First-principles data

Formula	Space group	Theory	Result	experimental value
inverse spinel CuFe2O4	Imma, #74	r2SCANh	m_spin(Cu) 0.69 Bohr magnetons; m_spin(Fe) 3.93 Bohr magnetons	-
ThCr2Si2-type BaPd2As2	I4/mmm, #139	r2SCAN+rVV10	cohesive energy 4.29 eV per atom	-
cubic BaZrO3	Pm-3m, #221	revTPSS	theoretical E_g^dir 3.49 eV	smallest direct gap 4.89 eV (cubic perovskite, UV-visible transmittance)
Ca12Al14O33	I-4, #82	rev-vdW-DF2	unit-cell edge length a 12.043 Å; lattice parameter c 11.941 Å	-
Na2SO3	P-3, #147	r2SCAN0	theoretical energy band gap 7.56 eV	-
GdFeO3	Pnma, #62	AM05	atomic volume 10.8 A^3/atom	volume 11.50 Å³/atom (diffraction)
Nd3Te4	I-43d, #220	PBE	atomic volume 31.0 A^3/atom	volume 29.95 Å³/atom (diffraction)
ReB4	P63/mmc	BLYP	atomic volume 8.3 A^3/atom	-